First-principles data

compound  symmetry  case  lab value  method  remark  result
NbZrCN  R3m  -  -  DFT-r2SCAN  -  mean atomic volume 12 Å3/atom
WC-type HfS  P-6m2  -  -  DFT (LDA)  -  mean atomic volume 16 Å3/atom
ZrSnSe4  P-4m2  -  -  DFT-PBEsol  -  density of states within about 0.2 eV of the Fermi energy 0.205 states/eV per atom
SnGe3Si2N8  Pm  -  -  DFT-PBE  -  CBM effective mass 0.30 mₑ
In4GaAs3N8  P3m1  -  -  PET-OMAD-S (machine-learned potential)  -  Voigt–Reuss–Hill shear modulus 25.57 GPa; E_Hill 71.77 GPa; C11 169.0 GPa; C12 144.4 GPa; C13 74.51 GPa; C33 194.5 GPa
1T-ZrSe2  P-3m1  on the lattice of SnSe2  -  PBE+D3(BJ)  -  Voigt–Reuss–Hill shear modulus 23.97 GPa; E_Hill 56.78 GPa; C11 97.54 GPa; C12 15.38 GPa; C13 7.27 GPa
molybdenum diselenide (MoSe2)  -  2D form  -  DFT-PBEsol  without LO-TO splitting  top zone-centre optical mode 355 cm^-1
Si6C5Ge  Cm  applied [100]–[010] shear of +4.5%  -  DFT-PBE  -  average nearest-neighbor distance 1.930 Å; shortest center-to-vertex distance in the Si coordination polyhedron 1.859 Å; largest Si–ligand distance in the first coordination shell 2.030 Å
L10 NiFe  -  +2% (001) biaxial strain, out-of-plane dimension fixed  unstrained Fe0.5Ni0.5 (alloy, Fm-3m): saturation moment per atom 1.56 μB (single crystal, 300 K, disordered, volume magnetization)  DFT-PBE  -  magnetic moment 1.7 Bohr magnetons per atom
SrRuO3  I4/mcm  -  SrRuO3 (orthorhombic perovskite, Pnma): saturation moment per atom 0.32 μB (single crystal, magnetization)  DFT-PBE  -  magnetic moment 0.3 Bohr magnetons per atom
TlCrVO4  Pmmn  -  -  DFT-r2SCAN  -  magnetic moment 0.0 Bohr magnetons per atom
MnCoPt3Pd3  P-4m2  -  -  DFT-PBE  -  density of states within about 0.2 eV of the Fermi energy 1.144 states/eV per atom; spin polarization P close to the Fermi level -24.71 %; maximum spin magnetic moment on a single atom 3.855 μ_B
PZT 50/50 (Pb2ZrTiO6)  P4/mmm  at p = 7.5 GPa  -  r2SCAN+rVV10  -  computed smallest direct gap 2.709 eV
Nb2Mo2Se7Te  P3m1  -  -  PBE+D3(BJ)  -  compression modulus 53 GPa
copper zinc germanium selenide (Cu2ZnGeSe4)  I-4  -  -  PET-OMat-S+D3(BJ) (machine-learned potential)  -  C44 38.42 GPa
antimony triiodide (SbI3)  P-31m  -  -  PET-OMAD-S+D3(BJ) (machine-learned potential)  -  C44 8.26 GPa; VRH Poisson's ratio 0.293